Calculated properties

Crystal; Symmetry; Case; Theory; Remark; Theoretical smallest direct gap [eV]; experiment
barium hydride (010) surface; Pnma, #62; thickness t = 6.2 Å; DFT-PBEsol; -; 2.624; -
ordered AlP0.75As0.25 (11-20) surface; R3m, #160; thickness t = 5.9 Å; hybrid DFT (HSE06); -; 0.958; -
YOI; P4/nmm; sheet, 3 layers; HSE06@PBE; -; 4.796; -
In5GaSe6; Cm, #8; sheet, 1-layer slab; r2SCAN+D3(BJ); -; 2.081; -
cadmium tetraphosphide (010) surface; P21/c, #14; thickness t = 7.7 Å; hybrid DFT (HSE06); doubtful: the cells may differ in a second way, such as a distortion that only some of them made, so their differences needn't come from the stated change; 1.120; bulk CdP4 (monoclinic, P21/c): band gap 1.15 eV (polycrystal, thermal gap from electrical measurements, resistivity and Hall constant)
B4 zinc(II) oxide (11-20) surface; -; thickness t = 9.9 Å; hybrid DFT (HSE06); -; 2.850; bulk ZnO (wurtzite, P63mc): band gap 3.2 eV
SnPtS2Se2; P2/m, #10; sheet, 1-layer slab; HSE06@PBE; -; 2.257; -
ordered SnSe1.25S0.75; Cm, #8; sheet, 2 layers thick; HSE06@PBE; -; 1.584; -
HfSnO4; Cmmm, #65; -; DFT-PBEsol; -; 2.291; -
zinc blende ZnS (110) surface; -; thickness t = 7.6 Å; HSE06@PBE; -; 3.679; bulk ZnS (sphalerite, F-43m): band gap 3.67 eV
ordered PbS0.5Se0.5; R-3m, #166; -; HSE06@PBE; -; 0.809; PbS0.5Se0.5 (alloy, Fm-3m): band gap 0.33 eV (300 K)
potassium hydrogen sulfide (010) surface; P21/m, #11; thickness t = 4.9 Å; DFT-PBEsol; -; 3.229; -
ordered GaTe0.5Se0.5; R3m, #160; sheet, 1-layer slab; HSE06@PBE; -; 1.927; GaTe0.5Se0.5 (alloy, monoclinic, C2/m): band gap 1.8 eV (nanostructure, photoluminescence)
CdHgZnTe3; -; (010) film, thickness ≈ 9 Å, indexed as {100} in the underlying tetragonal cell; RPBE; -; 1.130; -
Cs2HfCl6; Fm-3m; (111) surface, 11.9 Å film; HSE06@PBE; -; 5.863; bulk Cs2HfCl6 (Fm-3m): optical gap 5.6 eV (powder, photoluminescence excitation maximum of the intrinsic 375 nm emission)
In2PSb; P3m1; (11-20) surface, 6.7 Å film; PBE+D3; -; 1.089; -